First-principles data

[GGA-PBEsol] LiHS [Ama2], on the lattice of LiHSe (remark: without LO-TO splitting): highest-frequency Γ mode without LO–TO splitting = 2550 cm⁻¹
[Stillinger-Weber (force field)] rhombohedral CdSe2Te3Zn4 [R3m, No. 160], +1% uniaxial strain along [1-100] (remark: without LO-TO splitting): highest-frequency Γ mode without LO–TO splitting = 311 cm⁻¹
[GGA-PBEsol] cubic HfLiRhSi [F-43m, No. 216] (remark: without LO-TO splitting): highest-frequency Γ mode without LO–TO splitting = 433 cm⁻¹
[GGA-PBEsol] w-BN [P63mc, No. 186], +1.5% shear strain between [11-20] and [1-100] (remark: without LO-TO splitting): highest-frequency Γ mode without LO–TO splitting = 1117 cm⁻¹; vs experimental value: unstrained BN (hexagonal, P63/mmc): highest zone-centre phonon 1370 cm⁻¹ (Lorentz oscillator parameters from literature infrared data)
[r²SCAN] orthorhombic As4Co2LaMn2Y [C222, No. 21], on the lattice of LaYMn2Co2P4 (remark: without LO-TO splitting): highest-frequency Γ mode without LO–TO splitting = 383 cm⁻¹
[PET-OMat-S+D3(BJ) (machine-learned potential)] tetragonal B3In2N5 [I-4m2, No. 119] (remark: without LO-TO splitting): highest-frequency Γ mode without LO–TO splitting = 1035 cm⁻¹
[EAM (force field)] orthorhombic Mo3TaTi2 [Cmmm, No. 65], +1% uniaxial strain along [100] (remark: without LO-TO splitting): highest-frequency Γ mode without LO–TO splitting = 277 cm⁻¹
[PET-MAD-S 1.6 (machine-learned potential)] cubic F6SrTh [Fm-3m, No. 225] (remark: without LO-TO splitting): highest-frequency Γ mode without LO–TO splitting = 615 cm⁻¹
[HSE06+D3] gamma-GaSe [R3m, No. 160], +1.6% uniaxial strain along [11-20], other dimensions held (remark: without LO-TO splitting): highest-frequency Γ mode without LO–TO splitting = 308 cm⁻¹; vs experimental value: unstrained GaSe (γ, R3m): highest zone-centre phonon 307.4 cm⁻¹ (single crystal, 298 K, A1 mode, Raman scattering)
[r²SCAN] orthorhombic Pd2W [Immm, No. 71] (remark: without LO-TO splitting): highest-frequency Γ mode without LO–TO splitting = 224 cm⁻¹
[r²SCAN] rhombohedral AsGa5N4 [R3m, No. 160] (remark: without LO-TO splitting): highest-frequency Γ mode without LO–TO splitting = 666 cm⁻¹
[LDA] tetragonal AgAuIn2S4 [I-4, No. 82] (remark: without LO-TO splitting): highest-frequency Γ mode without LO–TO splitting = 320 cm⁻¹
[HSE] orthorhombic B2FeMn3 [Fmm2, No. 42], +2% biaxial strain in the (001) plane (remark: without LO-TO splitting): highest-frequency Γ mode without LO–TO splitting = 647 cm⁻¹
[SevenNet-l3i5 (machine-learned potential)] trigonal BaO8Sb2Zr [P-3m1, No. 164], on the lattice of BaZrP2O8 (remark: without LO-TO splitting): highest-frequency Γ mode without LO–TO splitting = 1063 cm⁻¹
[MACE-MPA-0 (machine-learned potential)] tetragonal H5IrSr2 [I4mm, No. 107] (remark: without LO-TO splitting): highest-frequency Γ mode without LO–TO splitting = 1845 cm⁻¹
[GGA-PBEsol] cubic Ag5Sr [F-43m, No. 216], on the lattice of CaAg5 (remark: without LO-TO splitting): highest-frequency Γ mode without LO–TO splitting = 252 cm⁻¹
[r²SCAN] Ga3AlSbAs3 [Amm2] (remark: without LO-TO splitting): highest-frequency Γ mode without LO–TO splitting = 339 cm⁻¹
[r2SCAN+D3(BJ)-ATM] CaSnAs2 [I-42d] (remark: without LO-TO splitting): highest-frequency Γ mode without LO–TO splitting = 246 cm⁻¹
[r²SCAN] orthorhombic Cu2NiP4PtSr4 [Imm2, No. 44], +1% biaxial strain in the (001) plane (remark: without LO-TO splitting): highest-frequency Γ mode without LO–TO splitting = 320 cm⁻¹
[MACE-MPA-0 (machine-learned potential)] tetragonal InLuO2Y [I4mm, No. 107] (remark: without LO-TO splitting): highest-frequency Γ mode without LO–TO splitting = 489 cm⁻¹
[r2SCAN+D3(BJ)] trigonal AlClS [P3m1, No. 156], +1% uniaxial strain along [1-100] (remark: without LO-TO splitting): highest-frequency Γ mode without LO–TO splitting = 582 cm⁻¹
[GGA-PBEsol] orthorhombic NbVW [Imma, No. 74] (remark: without LO-TO splitting): highest-frequency Γ mode without LO–TO splitting = 397 cm⁻¹
[r²SCAN] tetragonal AlGaPSb [P-4m2, No. 115], at 4.5 GPa (remark: without LO-TO splitting): highest-frequency Γ mode without LO–TO splitting = 427 cm⁻¹
[GGA-PBEsol] tetragonal InRuZr2 [P4/mmm, No. 123], at 8 GPa (remark: without LO-TO splitting): highest-frequency Γ mode without LO–TO splitting = 223 cm⁻¹